Computed values

compound	symmetry	functional	remark	result	experiment
Ba3Sr2CaO6	#5	DFT-r2SCAN	doubtful	mean electron effective mass 0.54 m_e	-
L10 CoPt	#123	DFT (LDA)	-	density of states within about 0.4 eV of the Fermi level 1.261 states/eV per atom; spin polarisation near the Fermi level -53.29 %; largest spin moment on one atom 1.811 μB	ordered moment 1.7 μB (for Co, on a powder)